Computed values

Ga3InAl2Sb6 in P31m, (0001) plane strained biaxially by -2.4% | GGA-PBEsol | strain energy per atom: 12.63 meV per atom | avg. in-plane stress (+ = tension): -2.904 GPa
ordered Al0.5Ga0.5As in Cm | r2SCAN0 (remark: doubtful: it includes the strain energy of another functional's geometry) | energy relative to the Cm ordering: -0.212 meV per atom
NaCl-type CuO | GGA-PBE | density of states within about 0.2 eV of the Fermi energy: 0.761 states/eV per atom | average Fermi velocity: 4.533 10⁵ m/s | G_VRH: 34.42 GPa | VRH-averaged elastic modulus E: 97.03 GPa | elastic constant C11: 205.4 GPa | elastic constant C12: 164.9 GPa; vs experiment: CuO (C2/c): shear modulus = 47 GPa (polycrystal, measured elastic data extrapolated to full density), Young's modulus = 125 GPa (polycrystal, measured elastic data extrapolated to full density)
Ta3N5 in Imm2 | GLLB-SC | computed minimum direct band gap: 2.809 eV